DFT results

TaMo3Se8 (tantalum molybdenum selenide) (space group Imm2, #44) by r2SCAN+D3(BJ) -> electronic density of states near the Fermi level (within about 0.4 eV) 0.293 states/eV per atom
intermetallic CoAu3Al6 (space group P3m1, #156) by OFR2 -> electronic density of states near the Fermi level (within about 0.4 eV) 0.245 states/eV per atom
LaYIn6 (space group P-6m2), neutral Y-on-In antisite (site 2 of 2), 24-atom cell by DFT-HSE06 -> electronic density of states near the Fermi level (within about 0.4 eV) 0.349 states/eV per atom
Ta4AlC3 MAX phase, point defect Mg_Ta (6-fold site), 4.17% Mg by r2SCAN+SOC -> electronic density of states near the Fermi level (within about 0.4 eV) 0.241 states/eV per atom
intermetallic Ti5Fe4Ga (space group P4/mmm, #123) by MS-B86bl -> electronic density of states near the Fermi level (within about 0.4 eV) 0.557 states/eV per atom
Ba3Ti2InO9 (barium titanium indium oxide) (space group P-3m1, #164), point defect V_O⁰ (next to 1 In and 1 Ti), 30-atom cell by DFT-r2SCAN -> electronic density of states near the Fermi level (within about 0.4 eV) 0.000 states/eV per atom, total spin magnetic moment of the cell 0.000 μB, largest atomic spin magnetic moment 0.000 μB
V6IrAl (space group Pm-3), neutral V-on-Ir antisite, 32-atom cell by DFT-PBEsol -> electronic density of states near the Fermi level (within about 0.4 eV) 0.945 states/eV per atom
Ge6Si3C (space group Cm, #8) by r2SCAN+SOC -> electronic density of states near the Fermi level (within about 0.4 eV) 0.051 states/eV per atom
B11 TiAu (space group P4/nmm), Bi substituting for Au, 6.25% Bi by DFT-HSE06 -> electronic density of states near the Fermi level (within about 0.4 eV) 0.341 states/eV per atom
La2Pt4Ga3Si (space group P-4m2), neutral Si-on-Ga antisite (4-fold site), 30-atom cell by DFT-HSE06 -> electronic density of states near the Fermi level (within about 0.4 eV) 0.441 states/eV per atom
dicobalt boride (space group I4/mcm, #140) by DFT-HSE06 -> electronic density of states near the Fermi level (within about 0.4 eV) 0.247 states/eV per atom, spin polarization near the Fermi level -20.86 %, largest atomic spin magnetic moment 1.665 μB; vs experiment: ordered moment = 0.76 μB (tetragonal I4/mcm, for Co, magnetization)
NbMo3N4 (space group P3m1), C substituting for N (site 4 of 8), 4.17% C by DFT-HSE06 -> electronic density of states near the Fermi level (within about 0.4 eV) 0.276 states/eV per atom
intermetallic MgNi2Cu3 (space group C2/m, #12), point defect Pt_Cu, 1 in 18 by DFT-r2SCAN -> electronic density of states near the Fermi level (within about 0.4 eV) 0.620 states/eV per atom
Mg2Sc2Ir4B (magnesium scandium iridium boride) (space group I4/mmm, #139), point defect Sn_Mg, 1 in 8 by vdW-DF -> electronic density of states near the Fermi level (within about 0.4 eV) 0.295 states/eV per atom
Ca2RhIr3Sn4 (space group P-4m2), neutral Sn vacancy (site 2 of 3), 30-atom cell by r2SCAN+SOC -> electronic density of states near the Fermi level (within about 0.4 eV) 0.463 states/eV per atom
Al4N2PAs (space group P3m1, #156), point defect Se_As, 1 in 4 by DFT (LDA) -> electronic density of states near the Fermi level (within about 0.4 eV) 0.132 states/eV per atom